According to r2SCAN0, half-Heusler YPtSb (-2.25% uniaxial strain along [111], other dimensions held) has a calculated minimum vertical band gap of 1.624 eV. When unstrained YPtSb (F-43m) is measured, the band gap is 0.16 eV (high-temperature resistivity).

According to B3LYP, trigonal Al2BP2As (P3m1) (-0.5% biaxial strain in the (0001) plane) has a calculated minimum vertical band gap of 2.693 eV.

According to HSE06, tetragonal ordered In0.2Al0.8Sb (I-4m2) has a calculated minimum vertical band gap of 1.689 eV.

According to PBEsol, rhombohedral LaSc2Ga2N5 (R-3m) (on the lattice of YSc2Ga2N5) has a calculated minimum vertical band gap of 0.576 eV.

According to r²SCAN, tetragonal InB3As2Sb2 (P-4m2) (remark: doubtful: the gap is so narrow that the bands may be crossed or inverted) has a calculated minimum vertical band gap of 0.138 eV.

At the TPSSh level, tetragonal Ga2SiTe (I-42d) (+2% uniaxial strain along [001]) shows a calculated minimum vertical band gap of 1.528 eV.

According to LDA, orthorhombic ScPb2TaO6 (Amm2) has a calculated minimum vertical band gap of 2.634 eV.

According to vdW-DF3-opt2, MgSn2O5 (Cmcm) has a calculated minimum vertical band gap of 2.106 eV.

According to HSE06+D3, trigonal Bi4Sb2S3 (P-3m1) (+2.25% biaxial strain in the (0001) plane, other dimensions held) has a calculated minimum vertical band gap of 0.929 eV, a strain energy per atom of 10.27 meV per atom and a half-trace of the in-plane stress tensor (compression negative) of 2.480 GPa.

According to HSE06@PBE, antiperovskite Ca3NSb has a calculated minimum vertical band gap of 1.327 eV.

At the HISS+SOC level, rhombohedral ordered AlP0.25As0.5Sb0.25 (R3m) shows a calculated minimum vertical band gap of 1.616 eV and a harmonic mean of the directional hole effective masses of 0.266 m₀.

According to HSE12s, tetragonal In2Te5 (I4/m) (-3% biaxial strain in the (001) plane) has a calculated minimum vertical band gap of 1.525 eV, a strain energy per atom of 6.815 meV per atom and a half-trace of the in-plane stress tensor (compression negative) of -1.159 GPa.

At the DD-RSH-CAM level, tetragonal CaMg2H6 (P4/mmm) (+0.8% biaxial strain in the (110) plane) shows a calculated minimum vertical band gap of 4.615 eV.

According to PBEsol, rhombohedral ordered GeS0.375Se0.125Te0.5 (R-3m) (remark: doubtful: the gap is so narrow that the bands may be crossed or inverted) has a calculated minimum vertical band gap of 0.018 eV.

At the HSE06 level, tetragonal MgAlGaSnAs4 (I-4) shows a calculated minimum vertical band gap of 1.504 eV.

At the HSE06 level, tetragonal In2AlN3 (I-4m2) (+0.75% biaxial strain in the (001) plane) shows a calculated minimum vertical band gap of 1.539 eV.